DFT results

When ordered Ge1.5Si1.5N4 (space group P-6, #174) (+3% uniaxial deformation along [0001]) is calculated with DFT (PBEsol), the volume is 11.6 Å³/atom.

We ran DFT (PBEsol) on HfNiGeSi (space group Pmn21, #31) (biaxially strained by +2.4% in the (010) plane, cell otherwise fixed) and found that its density of states within about 0.2 eV of the Fermi level is 0.390 states/eV per atom, its energy relative to the unstrained cell is 15.14 meV/atom and its mean in-plane stress, positive in tension is 6.522 GPa.

We ran EAM (force field) on Co3Au (space group Pm-3m) and found that its longitudinal speed of sound in a polycrystal is 4.458 km/s, its transverse speed of sound in a polycrystal is 2.079 km/s and its elastic Debye temperature is 299.4 K.

We ran RPBE on BaAl2NbO6 (space group R32, #155) and found that its calculated band gap is 0.00 eV.

When ordered Hf0.5Ti0.5O2 (space group P21, #4) is calculated with DFT (LDA) (remark: doubtful), the electron effective mass is 2.20 m_e.

When CdZnIn4O8 (space group F-43m, #216) is calculated with DFT (PBEsol), the calculated band gap is 1.06 eV.

When Ta2WC3 (space group P-3m1, #164) is calculated with WC, the density of states within about 0.2 eV of the Fermi level is 0.369 states/eV per atom.

We ran SevenNet-l3i5 (machine-learned potential) on SnSrTi2O6 (space group P4mm, #99) (remark: doubtful: it relaxed to a cell whose proportions differ from the given one's by over 8%; without LO-TO splitting) and found that its highest zone-center phonon is 838 cm-1.

We ran PET-OMAD-S (machine-learned potential) on TaSi4C5 (space group R3m, #160) and found that its shear modulus (Hill average) is 106.9 GPa, its Young's modulus (Hill average) is 274.0 GPa, its elastic constant C11 is 413.9 GPa, its elastic constant C12 is 101.3 GPa, its elastic constant C13 is 97.08 GPa and its elastic constant C33 is 460.7 GPa.

When Al2In2BiAs2Sb (space group Pmm2) is calculated with DFT (PBE), the lattice constant a is 4.443 Å, the lattice constant b is 8.748 Å, the lattice constant c is 6.259 Å, the density is 5.216 g/cm³, the mean distance to the nearest neighbour is 2.633 Å and the shortest distance from Al to its first shell of neighbours is 2.555 Å.

When Ta3W3N4 (space group P4mm, #99) (+0.75% uniaxial deformation along [001]) is calculated with DFT (PBEsol), the density of states within about 0.2 eV of the Fermi level is 0.279 states/eV per atom, the energy relative to the unstrained cell is 0.821 meV/atom and the uniaxial stress, positive in tension is 3.558 GPa.

When BN (space group P63/mmc, #194) (under biaxial strain of +1.2% in the (0001) plane) is calculated with rVV10 (remark: doubtful), the lattice constant c is 6.704 Å. In experiments on unstrained BN (hexagonal, graphite-like, P63/mmc), a = 2.504, c = 6.674 Å.

We ran PBE+D3(BJ) on ordered AlSe0.75S0.25 (space group P3m1, #156) (under biaxial strain of -0.8% in the (0001) plane) and found that its strain normal to the (0001) plane is 0.431 %.

When ZnSn3O4 (space group P4mm, #99) (under 4.5 GPa) is calculated with HSE06@PBE, the calculated band gap is 0.69 eV.

When ordered Zr0.5Ti0.5Ge (space group P4/mmm, #123) is calculated with vdW-DF-cx, the lowest optical phonon at the zone centre (negative if imaginary) is 85.80 cm⁻¹.

When LiNbO3 (space group C2/m, #12) is calculated with DFT (PBEsol) (remark: doubtful), the electron effective mass is 1.53 m_e.

We ran DFT (PBE) on Lu2NiSi3 (space group Pnnm, #58) and found that its formation energy is -0.73 eV/atom.

When Zr4Nb2C3N3 (space group P-3m1, #164) (+3.6% uniaxial deformation along [11-20]) is calculated with DFT (PBEsol), the mean transverse strain is -0.869 %.

We ran DFT (PBE) on ordered Ge0.75Si0.25 (space group Cm, #8) and found that its transverse speed of sound in a polycrystal is 3.377 km/s and its elastic Debye temperature is 390.9 K.

We ran DFT (PBEsol) on ScZnInO4 (space group R3m, #160) (under biaxial strain of +0.5% in the (0001) plane) and found that its lattice constant a is 3.418 Å, its lattice constant c is 26.31 Å, its density is 5.412 g/cm³, its mean distance to the nearest neighbour is 2.033 Å, its shortest distance from In to its first shell of neighbours is 2.211 Å and its longest distance from In to its first shell of neighbours is 2.240 Å.

When Ba4Bi3 (space group I-43d, #220) (under biaxial strain of -0.75% in the (111) plane) is calculated with CHGNet 0.3.0 (machine-learned potential), the volume is 44.9 Å³/atom. In experiments on unstrained Ba4Bi3 (I-43d), the volume is 41.94 Å³/atom (diffraction).

We ran DFT (PBE) on Ta2O5 (space group I4/mmm) (at 7.5 GPa) and found that its calculated band gap is 1.84 eV. As measured, Ta2O5 (phase not stated) at ambient pressure has a band gap of 3.9 eV.

When CoNiB (space group Fmmm, #69) (under biaxial strain of -2.4% in the (100) plane) is calculated with DFT (PBEsol), the magnetic moment is 0.17 μB/atom.

We ran DFT (PBE) on SnO2 (space group P3221, #154) (remark: without LO-TO splitting) and found that its highest zone-center phonon is 753 cm-1. As measured, SnO2 (rutile, P42/mnm) has a highest zone-centre phonon of 776 cm⁻¹ (B2g Raman).

We ran DFT (LDA) on HfNb4N5 (space group I4/mmm) and found that its density of states within about 0.2 eV of the Fermi level is 0.378 states/eV per atom.

We ran MACE-MPA-0 (machine-learned potential) on Li2TaVO6 (space group R3, #146) (+2% uniaxial deformation along [0001]) and found that its energy relative to the unstrained cell is 2.266 meV/atom and its uniaxial stress, positive in tension is 3.515 GPa.

We ran DFT (r2SCAN) on CaFe3V4O12 (space group C2/m, #12) and found that its magnetic moment is 0.21 μB/atom.

When rutile VO2 (space group P42/mnm) is calculated with DFT (LDA), the magnetic moment is 0.27 μB/atom.

We ran DFT (PBE) on dhcp Al (space group P63/mmc, #194) (remark: without LO-TO splitting) and found that its highest zone-center phonon is 314 cm-1.

When GePbC2 (space group R3m) is calculated with rev-vdW-DF2, the density of states within about 0.2 eV of the Fermi level is 0.376 states/eV per atom and the mean Fermi velocity is 4.967 10⁵ m/s.

We ran DFT (PBE) on TiTaNbC3 (space group P-3m1, #164) (P-3m1 atomic arrangement with 0% mixed pairs) and found that its volume is 10.9 Å³/atom.

When ordered TaAs0.5P0.5 (space group P-6m2, #187) (+2% uniaxial deformation along [11-20]) is calculated with DFT (PBE), the density of states within about 0.2 eV of the Fermi level is 0.160 states/eV per atom.